Calculated properties

Compound	Symmetry	System	Theory	Remark	Result	experimental value
ordered Hf₀.₅Zr₀.₅MoGe	I4mm, no. 107	-	r²SCAN	-	density of states within about 0.2 eV of the Fermi level 0.492 states/eV per atom	-
CaHfCu₄Al₂	P-6m2, no. 187	-	r²SCAN+SOC	-	density of states within about 0.2 eV of the Fermi level 0.435 states/eV per atom	-
ZrGaAl₂	I4/mmm, no. 139	at 20 GPa	WC	-	density of states within about 0.2 eV of the Fermi level 0.294 states/eV per atom; mean Fermi velocity 6.708 10⁵ m/s	-
Rh	P6₃/mmc, no. 194	+2% biaxial strain in the (0001) plane	HSE	-	density of states within about 0.2 eV of the Fermi level 1.148 states/eV per atom; mean Fermi velocity 4.487 10⁵ m/s	-
TiAl₇	P2/m, no. 10	-	DFT-LDA	doubtful	density of states within about 0.2 eV of the Fermi level 0.505 states/eV per atom	-
CdMg₂OTe₂	C222, no. 21	-	HSE	-	density of states within about 0.2 eV of the Fermi level 0.021 states/eV per atom	-
CuGeTe	Pmn2₁, no. 31	-	r²SCAN+SOC	-	density of states within about 0.2 eV of the Fermi level 0.444 states/eV per atom	-
MgScPtCu	F-43m, no. 216	-	r²SCAN+rVV10	-	density of states within about 0.2 eV of the Fermi level 0.531 states/eV per atom; mean Fermi velocity 6.543 10⁵ m/s	-
Sr2Ge3Al5	P-4m2	-	GGA-PBEsol	doubtful	density of states within about 0.2 eV of the Fermi level 0.416 states/eV per atom	-
ZrVNb₂N₄	P3m1, no. 156	-	HSE	-	density of states within about 0.2 eV of the Fermi level 0.180 states/eV per atom	-
Ba2RhPd	R3m	+2.25% uniaxial strain along [1-100]	GGA-PBEsol	-	density of states within about 0.2 eV of the Fermi level 0.714 states/eV per atom; mean Fermi velocity 2.535 10⁵ m/s; energy relative to the unstrained cell 2.636 meV/atom; uniaxial stress, positive in tension 1.020 GPa	-
SrAgPdGe₂	I-4m2, no. 119	-	r²SCAN	-	density of states within about 0.2 eV of the Fermi level 0.439 states/eV per atom; Drude plasma energy (mean over directions) 5.367 eV; Drude plasma energy (in the basal plane) 4.795 eV; Drude plasma energy (along c) 6.356 eV; resistivity times mean free path, ρλ (mean over directions) 13.27 10⁻¹⁶ Ω m²; resistivity times mean free path, ρλ (in the basal plane) 15.37 10⁻¹⁶ Ω m²	-
Zr₂C	P-3m1, no. 164	on the lattice of Ta2C	DFT-LDA	-	density of states within about 0.2 eV of the Fermi level 0.731 states/eV per atom; mean Fermi velocity 3.462 10⁵ m/s	-
Zr₆PtSb₂	P-62m, no. 189	-	GGA-PBEsol	-	density of states within about 0.2 eV of the Fermi level 0.687 states/eV per atom	-
MgTiCuZn	F-43m, no. 216	at 10 GPa	r²SCAN	-	density of states within about 0.2 eV of the Fermi level 0.467 states/eV per atom; mean Fermi velocity 4.613 10⁵ m/s	-
In₄NAs₃	Amm2, no. 38	-2.25% biaxial strain in the (001) plane	r²SCAN	-	density of states within about 0.2 eV of the Fermi level 0.112 states/eV per atom; energy relative to the unstrained cell 6.253 meV/atom; mean in-plane stress, positive in tension -1.844 GPa	-
Ga₂Al₂N₃As	Pmm2, no. 25	-	LDA+SOC	-	density of states within about 0.2 eV of the Fermi level 0.106 states/eV per atom	-
ordered Cd₂PdGa₀.₅Al₀.₅	P-6m2, no. 187	on the lattice of Mg4Pd2GaAl	r²SCAN-L	-	density of states within about 0.2 eV of the Fermi level 0.227 states/eV per atom	-
β′-TiCu₄	-	-	r²SCAN	-	density of states within about 0.2 eV of the Fermi level 0.485 states/eV per atom; Drude plasma energy (mean over directions) 3.255 eV; Drude plasma energy (in the basal plane) 2.839 eV; Drude plasma energy (along c) 3.957 eV; resistivity times mean free path, ρλ (mean over directions) 19.30 10⁻¹⁶ Ω m²; resistivity times mean free path, ρλ (in the basal plane) 26.59 10⁻¹⁶ Ω m²	-
FeAl	Pm-3m	-	mTASK	-	density of states within about 0.2 eV of the Fermi level 1.197 states/eV per atom; mean Fermi velocity 3.171 10⁵ m/s; spin polarisation near the Fermi level -80.80 %; largest spin moment on one atom 2.353 μB	ordered moment 0 μB (for Fe)
PtMn	Pm-3m, no. 221	-	r²SCAN	not the ground state	density of states within about 0.2 eV of the Fermi level 0.443 states/eV per atom; mean Fermi velocity 7.418 10⁵ m/s; spin polarisation near the Fermi level -31.72 %; largest spin moment on one atom 4.183 μB	PtMn (P4/mmm): ordered moment 4.3 μB (for Mn, atomically ordered)
HfTiMnNi	P4mm, no. 99	on the lattice of HfTiMnRh	DFT-LDA	-	density of states within about 0.2 eV of the Fermi level 0.805 states/eV per atom; mean Fermi velocity 3.143 10⁵ m/s	-
ordered Ge₀.₅SiSn₀.₅C	P3m1, no. 156	-	r²SCAN+D3(BJ)	-	density of states within about 0.2 eV of the Fermi level 0.122 states/eV per atom	-
HfNbCAl	P6₃mc, no. 186	-	DFT-LDA	-	density of states within about 0.2 eV of the Fermi level 0.289 states/eV per atom	-
HfRuCuSi2	I-4m2	+2.25% biaxial strain in the (001) plane, other dimensions held	optB86b-vdW	-	density of states within about 0.2 eV of the Fermi level 0.669 states/eV per atom	-
TaRuNiCu	Pmmm, no. 47	-0.8% biaxial strain in the (001) plane	HSE	-	density of states within about 0.2 eV of the Fermi level 0.124 states/eV per atom; energy relative to the unstrained cell 2.407 meV/atom; mean in-plane stress, positive in tension -3.728 GPa	-
Ti2Hf2CN3	Imm2	on the lattice of Ti2Nb2CN3	HSE	-	density of states within about 0.2 eV of the Fermi level 0.247 states/eV per atom	-
Dy₂ScInO	P4/mmm, no. 123	-	GGA-PBEsol	doubtful	density of states within about 0.2 eV of the Fermi level 3.296 states/eV per atom	-
CaLaRu₂Sn₂	P4mm, no. 99	-	HSE12s	-	density of states within about 0.2 eV of the Fermi level 0.442 states/eV per atom; shear modulus (Hill average) 38.85 GPa; Young's modulus (Hill average) 98.62 GPa; elastic constant C11 160.8 GPa; elastic constant C12 57.44 GPa; elastic constant C13 32.03 GPa	-
Ru2CuAl3	Cmmm	at 5 GPa	GGA-PBEsol	-	density of states within about 0.2 eV of the Fermi level 0.307 states/eV per atom	-
Mo₂RuNi	Cmmm, no. 65	-	HSE	-	density of states within about 0.2 eV of the Fermi level 0.484 states/eV per atom; mean Fermi velocity 6.117 10⁵ m/s; energy relative to the P4/mmm structure 63.79 meV/atom	-
Zr₃C₂	R-3m, no. 166	-	r²SCAN+rVV10	-	density of states within about 0.2 eV of the Fermi level 0.424 states/eV per atom	-